Simulation summary

1. TiNb2Ge6 in C222, neutral Nb vacancy, 36-atom cell: DFT-HSE06 density of states within about 0.4 eV of the Fermi level 0.283 states/eV per atom
2. Mo8VTiHf2 in P-4m2: PET-OMat-S (machine-learned potential) formation energy 0.01 eV/atom
3. Al3GaIn3N7 in R3m, substitutional carbon on the nitrogen site (site 3 of 7), sublattice concentration 1/21: PET-OMat-S (machine-learned potential) substitution energy 3.24 eV
4. Ni2CoFe in P-3m1, neutral iron-site vacancy, 36 atoms/cell: DFT-PBEsol density of states within about 0.4 eV of the Fermi level 1.112 states/eV per atom, spin polarisation near the Fermi level -54.91 %, net spin moment of the cell 47.14 μB, largest spin moment on one atom 2.564 μB
5. Au5Ta, (10-10) slab, approximately 13 Å in thickness, {11-20}-oriented in the parent hexagonal frame, palladium in place of the outermost gold: DFT-PBEsol calculated band gap 0.00 eV
6. Ag4Au, (110) slab, roughly 9 Å in thickness, corresponding to a {210} face of the cubic parent: DFT-r2SCAN work function 4.16 eV
7. Ni in Fm-3m: DFT (LDA) density of states within about 0.2 eV of the Fermi level 1.702 states/eV per atom, mean Fermi velocity 2.779 10⁵ m/s, spin polarisation near the Fermi level -79.38 %, largest spin moment on one atom 0.620 μB [observed: ordered moment = 0.6 μB (fcc, for Ni, 0 K, neutron diffraction)]
8. Ag6Pt7 in R-3m: PET-OMat-S (machine-learned potential) lowest optical phonon at the zone centre (negative if imaginary) 24.58 cm⁻¹
9. ordered Cd0.5Mg0.125Zn0.375S0.25Te0.75 in Cm: DFT-HSE06 calculated band gap 1.28 eV
10. LaSc3Al8 in P3m1: DFT-HSE06 density of states within about 0.4 eV of the Fermi level 0.457 states/eV per atom
11. In3Al2Sb5 in R3m, Sn substituting for Al (site 2 of 2), 1 in 8: DFT-r2SCAN lattice constant a 4.558 Å, lattice constant c 55.57 Å, mean distance from the doped site to its 4 nearest neighbours 2.896 Å, change in volume per atom 1.600 %
12. zinc cyanamide (ZnCN2) in I-42d: PET-OMat-S (machine-learned potential) volume 13.6 Å³/atom [observed: volume = 13.16 Å³/atom (293 K, diffraction)]
13. Ag8As in I4/mmm, substitutional palladium on the silver site (next to 10 Ag and 2 As), sublattice concentration 1/24: DFT-PBEsol density of states within about 0.4 eV of the Fermi level 0.309 states/eV per atom
14. ordered W0.75Mo0.25N in Pmn2_1, neutral boron interstitial, 32-atom supercell, referenced to the pure elements: LAK (remark: doubtful: it includes the strain energy of another functional's geometry) formation energy 2.66 eV
15. HgZnS2 in R3m, (11-20) surface, 5.9 Å film: mBEEF ionization potential 6.27 eV
16. Sc3CAs in Cmcm: r2SCAN+SOC density of states within about 0.2 eV of the Fermi level 0.702 states/eV per atom
17. calcium metaniobate (CaNb2O6) in C2/m, (0 1 0)-oriented surface, 3.8 Å thick: DFT-r2SCAN electron affinity 3.62 eV
18. AuSn2Sb in R3m: DFT-HSE06 calculated band gap 0.00 eV
19. Ca2Cu3Ge in P63/mmc, Ga substituting for Ge, 1 in 6: PET-MAD-S 1.6 (machine-learned potential) substitution energy 0.37 eV
20. CrMoV2(1 1 0) in P4/mmm, 6.3 Å thick: DFT-PBEsol work function 4.81 eV
21. Al4Mg2Sr3(1 1 0) in C2/m, 8.8 Å thick: DFT-PBEsol density of states within about 0.2 eV of the Fermi level 0.592 states/eV per atom
22. AlFe2Si(1 1 0) in P4/mmm, 11.8 Å thick: DFT (LDA) work function 4.93 eV
23. Ga4NiCa(0 0 1) in Pmma, 13.6 Å thick: BEEF-vdW density of states within about 0.2 eV of the Fermi level 0.333 states/eV per atom
24. tantalum hemicarbide (Ta2C) in Pnma: DFT-r2SCAN volume 13.8 Å³/atom [observed: Ta2C (P-3m1): volume = 13.77 Å³/atom (293 K, diffraction)]
25. copper indium telluride (CuInTe2) in Pmn2_1, (1 0 0)-oriented surface, 6.6 Å thick: DFT-r2SCAN electron affinity 4.16 eV
26. InZnScLa in P4_2/mmc: DFT-HSE06 bulk modulus 57 GPa
27. CrAg2O2, (10-10) slab, roughly 10 angstroms thick: vdW-DF-cx work function 4.43 eV
28. ordered NbRhAs0.75P0.25 in Pm: DFT-r2SCAN formation energy -0.75 eV/atom
29. ScRu2CoGa4 in R-3m: DFT-PBEsol bulk modulus 161 GPa
30. Hf2AgLiSc2Se8 in Imm2: DFT-PBEsol electron effective mass 0.36 m_e
31. beta′-Mg9Si5: HSEsol density of states within about 0.4 eV of the Fermi level 0.046 states/eV per atom
32. ordered InP0.125As0.75Sb0.125 in Pmm2, neutral fluorine interstitial, 32 atoms/cell: PBEsol+D3(BJ) calculated gap between filled and empty levels 0.000 eV